Calculated properties

crystal & space group & case & functional & remark & result & experiment \\
\hline
RbMg$_3$ZnPAs$_2$ & Pmm2 & - & PET-OMat-S+D3(BJ) (machine-learned potential) & - & G$_{VRH}$ 20.86 GPa; Hill-averaged Young's modulus 52.27 GPa; polycrystalline Poisson's ratio ν (Hill average) 0.253; speed of sound (longitudinal, polycrystalline) 4.193 km s⁻¹; transverse acoustic velocity v$_T$ in polycrystalline form 2.412 km s⁻¹; Debye temperature derived from elastic moduli 278.7 K & - \\
La$_2$TeSeCl$_2$ & Pmm2 & - & B3PW91 & doubtful: it includes the strain energy of another functional's geometry & enthalpy of mixing ΔH$_{mix}$ from the Pmmn end members LaSeCl and LaTeCl 17.44 meV per atom & - \\
aluminum nitride (AlN) & P4$_2$/mnm & +2% biaxial strain parallel to (110) & r2SCAN & - & volume 11.1 Å3/atom & unstrained AlN (P63mc): volume 10.43 Å³/atom (diffraction) \\
Cd$_4$Zn$_2$Se$_2$Te$_3$S & P1 & +1% biaxial strain parallel to (100) & MACE-MPA-0 (machine-learned potential) & - & strain energy E$_s$ 1.488 meV per atom; ⟨σ$_∥$⟩ (tension positive) 0.781 GPa & - \\
aluminum monoselenide (AlSe) & R-3m & - & r2SCAN+D3(BJ) & without LO-TO splitting & highest optical phonon frequency at Γ 467 cm-1 & - \\
AuCu$_2$In & P4/mmm & - & PET-OMAD-S (machine-learned potential) & without LO-TO splitting & highest optical phonon frequency at Γ 185 cm-1 & - \\
LiYAuIn & F-43m & - & vdW-DF & - & lowest zone-center optical phonon frequency (negative if imaginary) 104.2 cm-1 & - \\
Hf$_6$CuAg$_5$ & Cmm2 & - & PBEsol & - & formation energy -0.14 eV atom⁻¹ & - \\
Be$_3$Zn$_3$S$_5$Se & P3m1 & ε$_{biax}$ = +2% in the (0001) plane, all other strains zero & HSE06 & - & calculated E$_{gap}$ 3.29 eV & - \\
In$_3$Ga$_2$P$_4$As & Imm2 & - & LDA & doubtful: the gap is so narrow that the bands may be inverted & hole effective mass m$_h$* harmonically averaged over directions 0.071 m_e & - \\
LuNi2Si2 & I4/mmm & -1% uniaxial strain along [100] & HSE03+SOC & - & calculated E$_{gap}$ 0.00 eV & - \\
HgZn$_4$Te$_5$ & P3m1 & - & r2SCAN+rVV10 & - & volume 29.4 Å3/atom & - \\